{"formula": "SiO2 (silicon dioxide)", "sg": "P6222, No. 180", "case": "+2% uniaxial strain along [0001]", "xc": "PBEsol", "volume [Å³ per atom]": 14, "experimental value": "unstrained SiO2 (P6222): volume 13.23 Å³/atom (diffraction)"}
{"formula": "Be2CdHgS4", "sg": "P3m1, No. 156", "xc": "PBEsol", "volume [Å³ per atom]": 19}
{"formula": "AgIrMoW", "sg": "Pmm2, No. 25", "xc": "LDA", "volume [Å³ per atom]": 15}
{"formula": "LuO3Sc", "sg": "P3m1, No. 156", "case": "+2.4% biaxial strain in the (0001) plane", "xc": "PBEsol", "volume [Å³ per atom]": 12}
{"formula": "GeSn", "sg": "C2/m, No. 12", "case": "+3% biaxial strain in the (010) plane", "xc": "PBE", "volume [Å³ per atom]": 24}
{"formula": "Al4CoNi3", "sg": "P4/mmm, No. 123", "case": "at 3 GPa", "xc": "MEAM (force field)", "volume [Å³ per atom]": 12}
{"formula": "Cd2HgSe3", "sg": "P3m1, No. 156", "xc": "PBEsol+D3(BJ)", "volume [Å³ per atom]": 27}
{"formula": "NiPd3", "sg": "C2/c, No. 15", "xc": "LDA", "volume [Å³ per atom]": 13}
{"formula": "MnNaSb", "sg": "P4/nmm, No. 129", "case": "+2% uniaxial strain along [110]", "xc": "PBEsol", "volume [Å³ per atom]": 23}
{"formula": "Nb2SSe2Te", "sg": "P3m1, No. 156", "case": "P3m1 order with 8% unlike pairs", "xc": "r2SCAN+D3(BJ)", "volume [Å³ per atom]": 23}
{"formula": "InGaAl2O6", "sg": "R3", "xc": "PBEsol", "volume [Å³ per atom]": 10}
{"formula": "InO4ScZn", "sg": "R3m, No. 160", "case": "+0.75% biaxial strain in the (11-20) plane", "xc": "r2SCAN", "volume [Å³ per atom]": 13}
{"formula": "Co6InN2Sc", "sg": "P4/mmm, No. 123", "case": "-1% biaxial strain in the (001) plane", "xc": "PET-OMat-S (machine-learned potential)", "volume [Å³ per atom]": 11}
{"formula": "Hg2MgZnS4", "sg": "P3m1", "case": "P3m1 order with 10% unlike pairs", "xc": "PBEsol", "volume [Å³ per atom]": 23}
{"formula": "C4Si3Sn", "sg": "P-43m, No. 215", "case": "at 4 GPa", "xc": "GFN1-xTB (tight binding)", "volume [Å³ per atom]": 11}
{"formula": "AlCCrMo", "sg": "P63mc, No. 186", "xc": "PBEsol", "volume [Å³ per atom]": 12}